CrB-type yttrium monosilicide in Cmcm, No. 63 by HISS → N(E) within ~0.4 eV of EF 0.400 states/eV per atom
MoNTa in P4/nmm, No. 129, vanadium substituting for Ta, 1/8 substitution by v2-sregTM → N(E) within ~0.4 eV of EF 0.310 states/eV per atom
Al6HfZr5 in C2/m, No. 12, intermediate pair configuration by r2SCAN+SOC → N(E) within ~0.4 eV of EF 0.686 states/eV per atom
Al3Ge2Sc3Zn in P31m, No. 157, Sn substituting for Ge (Sn_Ge), 1/6 substitution by HSE12s → N(E) within ~0.4 eV of EF 0.372 states/eV per atom
Co2GeMn in Fm-3m, No. 225, As substituting for Mn (As_Mn), dopant: As, 12.5% by DFT-r2SCAN → N(E) within ~0.4 eV of EF 0.344 states/eV per atom, spin polarization near the Fermi level 52.11 %, total spin moment ms of the cell 38.26 Bohr magnetons, largest local magnetic moment (spin contribution) 3.360 Bohr magnetons
ordered ScSe0.8S0.2 in I4/m, No. 87, neutral Sc-on-Se antisite defect (Sc_Se), 30-atom supercell by SCAN+rVV10 → N(E) within ~0.4 eV of EF 0.611 states/eV per atom
Hf4S3Se3Te2 in Cm, No. 8, Cl substituting for Se (Cl_Se) (site 2 of 3), 1/6 substitution by DFT (LDA) → N(E) within ~0.4 eV of EF 0.274 states/eV per atom
Hf2Ir2La in I4/mmm, No. 139, Pt substituting for Ir (Pt_Ir), dopant: Pt, 25% by vdW-DF-cx → N(E) within ~0.4 eV of EF 0.750 states/eV per atom
IrNi5 in C2/m, No. 12, neutral Ni vacancy defect (Vac_Ni) (site 2 of 3), 36-atom supercell by DFT-r2SCAN → N(E) within ~0.4 eV of EF 1.076 states/eV per atom, spin polarization near the Fermi level -60.15 %, total spin moment ms of the cell 28.39 Bohr magnetons, largest local magnetic moment (spin contribution) 0.944 Bohr magnetons
Mo3N4Ti in P3m1, No. 156 by DFT-r2SCAN → N(E) within ~0.4 eV of EF 0.399 states/eV per atom
dizirconium silicide (Zr2Si) in P31m, No. 157 by mBEEF → N(E) within ~0.4 eV of EF 0.777 states/eV per atom
Ag2Au9Pd in P4/mmm, No. 123, neutral Pd-on-Ag antisite defect (Pd_Ag), 24-atom supercell by r2SCAN+SOC → N(E) within ~0.4 eV of EF 0.307 states/eV per atom
MoPd6Al in P4/mmm, neutral Mo vacancy, 32-atom cell by DFT-HSE06 → N(E) within ~0.4 eV of EF 0.299 states/eV per atom, spin polarization near the Fermi level 4.46 %, total spin moment ms of the cell 0.515 Bohr magnetons, largest local magnetic moment (spin contribution) 0.311 Bohr magnetons
Y2TaPd9 in P4/mmm by TPSS → N(E) within ~0.4 eV of EF 0.193 states/eV per atom
C7Nb2Ta2V3 in R-3m, No. 166 by r2SCAN+SOC → N(E) within ~0.4 eV of EF 0.454 states/eV per atom
Zn13Al2 in R-3m, neutral Al-on-Zn antisite (9-fold site), 30-atom cell by vdW-DF2 → N(E) within ~0.4 eV of EF 0.266 states/eV per atom
Ba2CoCu2O2S2 in I4/mmm, No. 139 by DFT-PBEsol → N(E) within ~0.4 eV of EF 0.423 states/eV per atom, largest local magnetic moment (spin contribution) 1.809 Bohr magnetons [lab value: ordered moment 4.45 μB (for Co, powder neutron diffraction)]
Ge2Hf3Si4TiV2 in Pmm2, No. 25 by DFT-r2SCAN → N(E) within ~0.4 eV of EF 0.633 states/eV per atom, maximum zone-centre vibrational frequency of the computational cell 370.1 cm-1
Sb6Ti6Zr in P6/mmm, No. 191, Hf substituting for Ti (Hf_Ti), 1/12 substitution by DFT-r2SCAN → N(E) within ~0.4 eV of EF 0.524 states/eV per atom
C2SeSnTi4 in P-6m2, No. 187, Mo substituting for Ti (Mo_Ti) (site 1 of 2), 1/16 substitution by DFT-PBEsol → N(E) within ~0.4 eV of EF 0.442 states/eV per atom
AuF12Sb2 in P-1, No. 2, neutral F vacancy defect (Vac_F) (site 6 of 6), 30-atom supercell by DFT (LDA) (remark: doubtful: the average over energy may be far from the value at the Fermi level itself, and can even change the other way) → N(E) within ~0.4 eV of EF 0.207 states/eV per atom
Al4IrNi2Pt in C2/m, No. 12 by DFT-PBEsol → N(E) within ~0.4 eV of EF 0.444 states/eV per atom
ZrNiCuZn in F-43m, neutral Ni vacancy, 32-atom cell by DFT (LDA) → N(E) within ~0.4 eV of EF 0.696 states/eV per atom
ordered In0.25Ga0.75Te in P63mc, No. 186, Ge substituting for Ga (Ge_Ga) (site 3 of 3), 1/18 substitution by rVV10 → N(E) within ~0.4 eV of EF 0.092 states/eV per atom